Simulation summary

rev-vdW-DF2 run on NiAs-type AuSn finished: average volume per atom = 23 Å3/atom [experimental value: volume = 22.35 Å³/atom (diffraction)]
HSEsol run on calcium boride (Pm-3m) finished: average volume per atom = 10 Å3/atom [experimental value: volume = 10.21 Å³/atom (diffraction)]
GGA-PBE run on sodium ferrite (Pna21) finished: average volume per atom = 14 Å3/atom [experimental value: volume = 13.60 Å³/atom (diffraction)]
BEEF-vdW run on Sn2Ta2O7 (Fd-3m) finished: average volume per atom = 14 Å3/atom [experimental value: volume = 13.08 Å³/atom (diffraction)]
vdW-DF-cx run on YCu (Pm-3m) finished: average volume per atom = 20 Å3/atom
LAK run on c-boron nitride finished: average volume per atom = 6 Å3/atom [experimental value: volume = 5.91 Å³/atom (diffraction)]
vdW-DF3-opt2 run on La3Se4 (I-43d) finished: average volume per atom = 26 Å3/atom [experimental value: volume = 26.45 Å³/atom (diffraction)]
PET-MAD (a learned potential that was trained on r²SCAN), at its own relaxed structure and not DFT's run on wurtzite cadmium monosulfide finished: average volume per atom = 25 Å3/atom [experimental value: volume = 25.12 Å³/atom (diffraction)]